{"formula": "AlBP2", "sg": "R3m", "xc": "PET-OMAD-S (machine-learned potential)", "volume per atom [Å^3/atom]": 15.8}
{"formula": "GaAl3N4", "sg": "P3m1", "experiment": "Al0.75Ga0.25N (alloy, wurtzite, P63mc): band gap = 5.25 eV (film, 300 K, deep-UV photoluminescence)", "xc": "GW (G0W0@PBE)", "calculated minimum direct band gap [eV]": 4.836}
{"formula": "Ga2InAs2Sb", "sg": "I-4m2", "xc": "MACE-MPA-0 (machine-learned potential)", "VRH shear modulus G [GPa]": 24.85, "modulus of elasticity (Hill average) [GPa]": 64.17, "elastic modulus C11 [GPa]": 89.39, "elastic modulus C12 [GPa]": 20.39, "elastic modulus C13 [GPa]": 41.90, "elastic modulus C33 [GPa]": 74.18}
{"formula": "cubic AlAs", "case": "-0.8% (111) biaxial strain", "experiment": "unstrained AlAs (sphalerite, F-43m): thermal conductivity = 84 W/(m K) (300 K); unstrained AlAs (zincblende, F-43m): thermal conductivity = 0.8 W/(cm K)", "xc": "DFT (PBEsol)", "min. optical phonon freq. at Γ (imag. as negative) [cm^-1]": 357.6, "average lattice thermal conductivity at 300 K [W/mK]": 73.72, "300 K lattice thermal conductivity (LTC) transverse to the c axis [W/mK]": 72.98, "c-axis κ_lat at 300 K [W/mK]": 75.19, "orientation-averaged phonon thermal conductivity at 300 K for isotopically pure material [W/mK]": 73.72}
{"formula": "LiYS₂", "sg": "#166", "xc": "PET-OMAD-S (machine-learned potential)", "elastic modulus C44 [GPa]": 23.02, "polycrystalline Poisson's ratio ν (Hill average)": 0.247, "polycrystalline longitudinal sound velocity [km s⁻¹]": 5.229, "polycrystalline transverse sound velocity [km s⁻¹]": 3.032, "θD from the mean sound velocity [K]": 371.6}
{"formula": "MoVC2", "sg": "P-3m1", "xc": "MACE-MPA-0 (machine-learned potential)", "volume per atom [Å^3/atom]": 10.0}
{"formula": "In2GaP2As", "sg": "I-4m2", "xc": "DFT-LDA", "calculated minimum direct band gap [eV]": 0.228}
{"formula": "Pb4Te3S", "sg": "Pm-3m", "xc": "B3LYP", "remark": "doubtful: it includes the strain energy of another functional's geometry", "mixing energy relative to PbTe and PbS in the Fm3̄m structure [meV per atom]": 62.49}
{"formula": "WRuSi", "sg": "F-43m", "xc": "DFT (PBEsol)", "min. optical phonon freq. at Γ (imag. as negative) [cm^-1]": 213.0}
{"formula": "ordered Hf₀.₇₅Ti₀.₂₅C", "sg": "#221", "xc": "DFT (r2SCAN)", "calculated energy band gap [eV]": 0.00}
{"formula": "AlScIn₂N₄", "sg": "#166", "xc": "DFT-LDA", "effective mass of electrons [mₑ]": 0.50}
{"formula": "half-Heusler ScPdSb", "experiment": "band gap = 0.23 eV", "xc": "DFT (r2SCAN)", "calculated energy band gap [eV]": 0.34}
{"formula": "Sc6InSnC2", "sg": "Fm-3m", "xc": "vdW-DF2", "volume per atom [Å^3/atom]": 19.7}
{"formula": "WMoSi", "sg": "#216", "xc": "DFT (r2SCAN)", "min. optical phonon freq. at Γ (imag. as negative) [cm^-1]": 193.6}
{"formula": "YAlN2", "sg": "P3m1", "xc": "DFT (PBEsol)", "bulk elastic modulus [GPa]": 138}
{"formula": "FeAs2", "sg": "Pnnm", "case": "-3% uniaxial strain along [100]", "xc": "DFT-LDA", "calculated minimum direct band gap [eV]": 0.443}